Computed values

| Formula | Space group | System | Theory | Remark | Result | experiment |
|---|---|---|---|---|---|---|
| Cs₂Te₃ | Immm | - | PET-MAD-S 1.6 (machine-learned potential) | - | Voigt–Reuss–Hill shear modulus 8.65 GPa; E_Hill 21.98 GPa; Poisson's ratio νH in the Hill approximation 0.270; vL (polycrystal) 2.366 km/s; polycrystalline transverse sound velocity 1.328 km/s; Debye temperature (elastic) 124.7 K | - |
| copper(II) aluminate | Fd3̄m | W-for-Al substitution, sublattice concentration 1/16 | DFT-LDA | - | N(E) within ~0.4 eV of EF 0.493 states/eV per atom; spin polarisation near the Fermi level -49.19 %; total spin magnetic moment of the cell 4.726 μB; largest on-site spin moment 0.457 μB | - |
| ordered Cd₀.₄Hg₀.₆Se₀.₆Te₀.₄ | Cm | Cl-for-Se substitution (site 3 of 3), sublattice concentration 1/9 | r²SCAN | - | cell parameter a 7.833 Å; b 4.526 Å; c 18.37 Å; mean dopant-site bond length (CN = 4) 3.042 Å; change in cell volume per atom 1.540 % | - |
| CaMnOS(100) surface | Cmc2₁ | slab thickness = 5.6 Å | PBEsol+DMFT | not the ground state | largest long-lived d-shell local moment in the paramagnetic state 4.775 μB; largest instantaneous d-electron local moment 4.799 μB | - |
| SrRh₂Sn₂ | P4/nmm | - | r2SCAN+D3(BJ) | - | N(E) within ~0.4 eV of EF 0.536 states/eV per atom | - |
| ordered Ga₀.₄Al₀.₆As₀.₂Sb₀.₈(010) surface | Cm | slab thickness = 6.4 Å | rMS-RPBEl | - | calculated lowest direct bandgap 0.441 eV | - |
| Ba₃Sc₂BiO₉ | P3̄m1 | neutral missing Ba atom (site 2 of 2), relative to the pure elements, supercell of 30 atoms | r²SCAN | - | formation energy 10.4 eV | - |
| Ba₃O(110) surface | Cmme | slab thickness = 9.0 Å | GGA-PBEsol | - | work function φ 2.2 eV | - |
| MgAl₂GeN₄ | I4̄2m | neutral missing Al atom, supercell size: 40 atoms | SCAN | - | total spin magnetic moment of the cell 3 μB; largest on-site spin moment 0.474 μB | - |
| ordered In₀.₂₅Ga₀.₂₅Al₀.₅P | R3m | Si-for-P substitution (next to 3 Al and 1 Ga), sublattice concentration 1/16 | GGA-PBEsol | doubtful: the moment doesn't fit the electron count, so bands are partly filled on this k-mesh | total spin magnetic moment of the cell 0.552 μB; largest on-site spin moment 0.065 μB | - |
| Ba₄Al₅ | P6₃/mmc | - | TM | - | calculated HOMO-LUMO gap 0.000 eV | - |
| ordered In₀.₆Ga₀.₄Te | I4/mmm | - | r²SCAN | - | E_form -0.3 eV per atom | - |
| TiNb3C3 | R3m | (11-20) surface, 4.6 Å film | GGA-PBEsol | - | work function φ 3.7 eV | - |
| Y₁₂Ni₆Sn | Im3̄ | neutral missing Y atom, supercell size: 38 atoms | HSE | - | N(E) within ~0.4 eV of EF 0.648 states/eV per atom | - |
| La₃Ni₃Au₃Sn₅Sb | P1 | dopants close together | optB88-vdW | doubtful: it includes the strain energy of another functional's geometry | defect pairing energy (negative when pairing is favourable) -0.011 eV | - |
| Pd₃Au₂Al | Cmmm | Zn-for-Pd substitution (13-fold site), 16.7% Zn-doped | vdW-DF3-opt1 | - | N(E) within ~0.4 eV of EF 0.297 states/eV per atom | - |
| In₅Al₂P₇ | P1 | Ga-for-In substitution (site 3 of 5), sublattice concentration 1/10 | HSE | - | substitution energy -0.3 eV | - |
| ordered Cd₀.₂₅Hg₀.₅Zn₀.₂₅S | C2 | - | MS0 | - | calculated energy band gap 0.8 eV | - |
| Hg₇SeTe₆ | Cm | neutral missing Hg atom (site 3 of 7), supercell size: 42 atoms | HSE | doubtful: the run may have ended in a false, metastable or unconverged electronic or spin state | calculated HOMO-LUMO gap 0.000 eV | - |
| Zr₃Ir | Pm3̄n | - | r²SCAN | - | cell volume per atom 20 Å^3/atom | Zr3Ir (I-42m): volume = 20.59 Å³/atom (diffraction) |
| IrAl₃ | P6₃/mmc | Sn-for-Ir substitution, 25% Sn-doped | r2SCAN-L | - | N(E) within ~0.4 eV of EF 0.209 states/eV per atom | - |
| La₃Rh₂NiSn₃ | P6̄2m | - | r²SCAN | - | E_form -0.9 eV per atom | - |
| La₂SnO₅(100) surface | Pbam | slab thickness = 9.8 Å | TASK | - | calculated energy band gap 3.6 eV | - |
| BaMgAsH(100) surface | P4/nmm | slab thickness = 11.0 Å | DFT-LDA | - | surface energy per unit area 1.0 J m⁻² | - |
| MgZrPd₂(110) surface | Fm3̄m | slab thickness = 4.6 Å | rVV10 | - | work function φ 4.0 eV | - |
| Fe₂CoNi | R3m | - | r²SCAN | - | cell volume per atom 11 Å^3/atom | - |
| NpPd₂Ge₂ | I4/mmm | - | r²SCAN | - | E_form -0.7 eV per atom | - |
| magnesium diiodide | R3̄m | nanosheet, 1L | MS1 | - | calculated lowest direct bandgap 4.762 eV | - |
| AuIn | - | (001)-oriented slab, t ≈ 13 Å, outermost In atoms replaced with Pd | HSE | doubtful | N(E) within ~0.2 eV of EF 0.228 states/eV per atom | - |
| FeRh₂Ge(100) surface | I4/mmm | slab thickness = 4.0 Å | r²SCAN | - | calculated energy band gap 0.0 eV | - |
| Ir₂CoGa₄ | R3̄m | - | r²SCAN | - | cell parameter a 4.186 Å; c 20.09 Å | - |
| TaW2Mo8 | C2/m | (110) surface, 4.1 Å film | r²SCAN | - | N(E) within ~0.2 eV of EF 0.837 states/eV per atom | - |